alpha-ThSi2-type LaSi₂ by LAK → cell parameter a 4.422 Å, lattice parameter c 13.618 Å; vs measured: a = 4.3, c = 13.84 Å
trigonal Ca₃Ga₃TaSi₂O₁₄ (space group P321) by vdW-DF3-opt2 → cell parameter a 8.114 Å, lattice parameter c 4.991 Å; vs measured: a = 8.11, c = 4.983 Å (single crystal, single-crystal X-ray diffraction)
AlBr3 (space group P21/c) by r2SCAN+D3 → cell parameter a 7.478 Å, length of lattice vector b 6.952 Å, lattice parameter c 10.146 Å, β 96.86 deg
full-Heusler Co₂MnSi by vdW-DF3-opt2 → cell parameter a 5.594 Å; vs measured: a = 5.654 Å (L21, 298 K)
orthorhombic Mo₂C by HSE06 hybrid DFT → cell parameter a 4.691 Å, length of lattice vector b 6.000 Å, lattice parameter c 5.183 Å; vs measured: a = 4.731 Å (powder XRD, on the paper's own axes)
ε-Cu₃Sn (space group Cmcm) by B3LYP → cell parameter a 5.500 Å, length of lattice vector b 49.972 Å, lattice parameter c 4.439 Å; vs measured: a = 5.52, b = 47.79, c = 4.333 Å (293 K, diffraction, on the paper's own axes)
alpha-La₂S₃ by revPBE → cell parameter a 7.694 Å, length of lattice vector b 4.184 Å, lattice parameter c 16.014 Å; vs measured: a = 7.66, b = 4.22, c = 15.95 Å (diffraction, on the paper's own axes)
monoclinic tantalum chloride TaCl₅ (space group C2/m) by optB86b-vdW → cell parameter a 18.319 Å, length of lattice vector b 17.776 Å, lattice parameter c 5.813 Å, β 90.50 deg